Computed values

LDA gives B19 MoIr (Pmma) a volume per atom of 14.2 Å3/atom. Measurements on it find a volume of 14.64 Å³/atom (diffraction).
HSE gives In3Ag13 (Amm2) a volume per atom of 18.5 Å3/atom.
PBEsol+D3 gives MgAs2O6 (P-31m) a volume per atom of 10.2 Å3/atom.
GGA-PBEsol gives VBa2O3H (Immm) (at 3 GPa) (remark: doubtful: it relaxed to a cell whose proportions differ from the given one's by over 8%) a volume per atom of 14.0 Å3/atom.